First-principles data

formula	space group	functional	cell volume per atom [Å3/atom]	experiment
MnTe	Cmc21, orthorhombic	DFT (r2SCAN)	31.5	MnTe (P63/mmc): volume 25.70 Å³/atom (300 K, diffraction)